Calculated properties

Heusler GaNi$_2$Zr | DFT-LDA | volume 13.3 Å³ per atom; vs lab value: volume = 14.21 Å³/atom (diffraction)
yttrium phosphide (YP) (space group Fm-3m) | DFT (PBEsol) | lattice constant a 5.603 Å | density 4.528 g/cm³ | mean distance to the nearest neighbour 2.801 Å | mean distance from P to its 6 nearest neighbours 2.801 Å; vs lab value: a = 5.661 Å (NaCl type), density = 4.388 g/cm³ (X-ray)
wurtzite zinc sulfide | HSE06@PBE | calculated smallest direct gap 3.504 eV; vs lab value: band gap = 3.91 eV (2H, 2 K, gap at Gamma)
CaAl2Si2-type As$_2$BaMg$_2$ | DFT-LDA | calculated band gap 1.16 eV
titanium nitride (TiN), under 10 GPa | DFT (PBEsol) | volume 9.0 Å³ per atom; vs lab value: TiN (Fm-3m) at ambient pressure: volume = 9.49 Å³/atom (diffraction)
intermetallic Pt$_2$CuAl (space group P3m1) | DFT (r2SCAN) | volume 14.2 Å³ per atom
ceria (CeO$_2$) (space group Fm-3m), ε$_{biax}$ = +2.25% in the (001) plane, all other strains zero | hybrid DFT (HSE06) | calculated band gap 3.26 eV; vs lab value: unstrained CeO2 (cubic, Fm-3m): band gap = 3.2 eV
B1 calcium sulfide, -2% axial strain in the [001] direction | PBE+D4 (remark: doubtful) | electron effective mass 0.42 electron masses
MgO (space group Fm-3m), -2.4% biaxial strain in the (111) plane | WC | hole mass (harmonic mean over directions) 0.855 m_e | energy relative to the unstrained cell 13.89 meV/atom | mean in-plane stress, positive in tension -10.32 GPa
intermetallic SrNa (space group Pm-3m) | DFT-LDA | density of states within about 0.2 eV of the Fermi level 0.766 states/eV per atom | mean Fermi velocity 6.044 10⁵ m/s
ilmenite-type MgGeO3 (space group R-3), at 8 GPa | BLYP | calculated band gap 4.29 eV; vs lab value: MgGeO3 (Pbca) at ambient pressure: optical gap = 5.68 eV (polycrystal, 295 K, diffuse reflectance)
AlAs$_4$B$_3$ (space group P-43m) | PET-OMAD-S (machine-learned potential) | energy of mixing from AlAs and BAs in the F-43m structure 205.3 meV/atom
T2-Al$_2$C$_2$Mg, +2% axial strain in the [11-20] direction | HSE03 | calculated band gap 2.15 eV
tungsten vanadium carbide (WVC) (space group I-4m2) | DFT (r2SCAN) | calculated band gap 0.00 eV
copper indium gallium telluride (Cu$_2$InGaTe$_4$) (space group I-4) | DFT (PBEsol) (remark: doubtful: differences from other cells or methods may come from unequal k-meshes, smearings or other settings) | mean linear thermal expansion coefficient at 300 K 7.514 10⁻⁶/K | mean Grüneisen parameter at 300 K 0.849
yttrium thallium selenide (YTlSe$_2$) (space group R-3m) | HSE06@PBE | calculated smallest direct gap 2.540 eV
platinum calcium oxide (PtCaO$_2$) (space group R-3m) | DFT (PBE) | density of states within about 0.2 eV of the Fermi level 1.486 states/eV per atom
YSeH (space group P-6m2), +1.6% uniaxial strain along [11-20] | optB86b-vdW | energy relative to the unstrained cell 1.968 meV/atom | uniaxial stress, positive in tension 2.443 GPa
α-Ti (space group P63/mmc), at 10 GPa | GFN1-xTB (tight binding) | lowest optical phonon at the zone centre (negative if imaginary) 158.1 cm⁻¹
magnesium zinc oxide (MgZnO$_2$) (space group R3m), +1.5% axial strain in the [11-20] direction | PBE+D3 | calculated smallest direct gap 1.513 eV; vs lab value: MgZnO2 (alloy, P63mc): band gap = 4.5 eV (film)
antifluorite potassium sulfide | PBE+D3(BJ) | electron effective mass 0.36 electron masses
C$_2$SiTi (space group P3m1), under uniaxial strain of +2.25% in the [11-20] direction, other dimensions fixed | DFT-LDA (remark: doubtful: the k-points may have missed a band edge, or a crossing of bands) | calculated smallest direct gap 1.066 eV
B2 MgPd, ε$_{biax}$ = -1% in the (001) plane | MS2 (remark: doubtful) | mean Fermi velocity 6.143 10⁵ m/s | energy relative to the unstrained cell -3.645 meV/atom
tetragonal Ni$_3$Ta | DFT (r2SCAN) | elastic Debye temperature 420.2 K